Calculations on γ-Zn$_{3}$P$_{2}$O$_{8}$ in P2$_{1}$/c with MACE-MPA-0 (machine-learned potential) yield a ΔH$_{f}$ of -2.09 eV atom⁻¹. Experimentally, Zn3P2O8 (phase not stated) has a formation enthalpy of -2892 kJ/mol, or -2.306 eV/atom (298 K).
Calculations on Ti$_{2}$CO$_{2}$ in I-4m2 (+3% uniaxial strain along [100]) with GW (G0W0 from PBE) yield a theoretical lowest direct band-gap energy E$_{dir}$ of 1.701 eV.
With PBE, we obtain for Tm3Co6Sn5 in Immm a volume per atom of 18.1 Å3/atom.
Calculations on beta-NaFeO2-type ZnGeN$_{2}$ with rev-vdW-DF2 yield a directionally averaged hole effective mass (harmonic mean) of 0.446 m0.
With r²SCAN+rVV10, we obtain for AuMnAs in P4/nmm (on the lattice of CuMnAs) (remark: doubtful) an average DOS within approximately ±0.2 eV of the Fermi level of 0.223 states/eV per atom.
With PBE, we obtain for InAl$_{5}$N$_{3}$As$_{3}$ in P3m1 (on the lattice of InAl5N3P3) an average nearest-neighbour interatomic distance of 2.081 angstrom and an As-site bond length averaged over the 4 nearest neighbours of 2.386 angstrom.
Calculations on Zn$_{3}$Bi$_{2}$S$_{2}$Cl$_{8}$ in C2/m with r²SCAN+rVV10 yield a volume per atom of 23.6 Å3/atom.
Calculations on ordered Ba0.5Sr0.5HfO3 in P4/mmm (under 4.5 GPa pressure) with HSE06 (remark: doubtful: the pseudopotential, basis or grid may have caused an error) yield a theoretical lowest direct band-gap energy E$_{dir}$ of 4.950 eV.
With PBE, we obtain for wurtzite CdS in P6$_{3}$mc (+1.6% biaxial strain in the (0001) plane) a volume per atom of 26.6 Å3/atom. When unstrained CdS (P63mc) is measured, the volume is 25.12 Å³/atom (diffraction).
With PBE, we obtain for a sheet of InSbTe3 a unit-cell parameter a of 4.310 angstrom, a b lattice parameter of 7.353 angstrom, an average nearest-neighbour interatomic distance of 2.979 angstrom, a z$_{max}$ − z$_{min}$ of the atomic positions of 7.251 angstrom, a smallest first-neighbour distance of tellurium of 2.937 angstrom and a first-shell Te bond distance (max.) of 3.242 angstrom.
Calculations on Cu$_{2}$CN$_{2}$ in I4/mmm (-2.25% biaxial strain in the (100) plane, other dimensions held) with r²SCAN yield a theoretical bandgap energy of 0.42 eV.
Calculations on V6BC3 in Amm2 (on the lattice of Nb6BC3) with PBEsol yield an average DOS within approximately ±0.2 eV of the Fermi level of 0.596 states/eV per atom.
With PBE, we obtain for La2NP in R-3m a volume per atom of 22.8 Å3/atom.
With r²SCAN+rVV10, we obtain for W$_{3}$Mo$_{2}$CrN$_{6}$ in C2/m (+1.2% biaxial strain in the (001) plane) a net magnetization of 0.21 Bohr magnetons per atom.
With LDA, we obtain for SiSn in P63mc (remark: doubtful) a volume per atom of 26.7 Å3/atom.
With PBEsol, we obtain for PdCuAuBi in F-43m (at 5 GPa) a volume per atom of 16.8 Å3/atom.
With HSEsol, we obtain for cubic SrF$_{2}$ (+0.5% biaxial strain in the (110) plane) a theoretical lowest direct band-gap energy E$_{dir}$ of 9.042 eV.
Calculations on VWTi$_{2}$O$_{8}$ in Pmmm with PBEsol yield a crystallographic density D$_{x}$ of 6.096 g/cm³, an average nearest-neighbour interatomic distance of 1.941 angstrom, a unit-cell parameter a of 2.874 angstrom, a b lattice parameter of 6.555 angstrom, a lattice parameter c of 6.630 angstrom and a V-site bond length averaged over the 6 nearest neighbours of 1.929 angstrom.
Calculations on YNbO$_{4}$ in P4/nbm with PBE0@PBE yield a theoretical bandgap energy of 6.36 eV. In the lab, YNbO4 (monoclinic fergusonite, C2/c) shows a band gap of 4.56 eV (powder, 300 K, diffuse reflectance).
With MACE-MPA-0 (machine-learned potential), we obtain for WMoO$_{5}$ in Amm2 (-1.5% biaxial strain in the (100) plane, other dimensions held) an E(ε) − E(0) of 7.814 meV atom⁻¹ and an average of the two in-plane principal stresses (tension taken as positive) of -6.068 GPa.
With PBEsol, we obtain for Pd2GeSi in P21 a Pd-site bond length averaged over the 13 nearest neighbours of 2.843 angstrom.
With PET-MAD-S 1.6 (machine-learned potential), we obtain for Cd$_{5}$S$_{2}$Se$_{2}$Te in I4mm (remark: without LO-TO splitting) a maximum zone-center phonon frequency (no LO-TO splitting) of 262 1/cm.
With PET-OMAD-S (machine-learned potential), we obtain for GaAlNP in P3m1 a compression modulus of 112 GPa.
Calculations on MgAg in Cmcm with PET-MAD-S 1.6 (machine-learned potential) yield a ΔH$_{f}$ of -0.15 eV atom⁻¹. In the lab, MgAg (Pm-3m) shows a formation enthalpy of -36.9 kJ/mol (at 273 K, by solution calorimetry).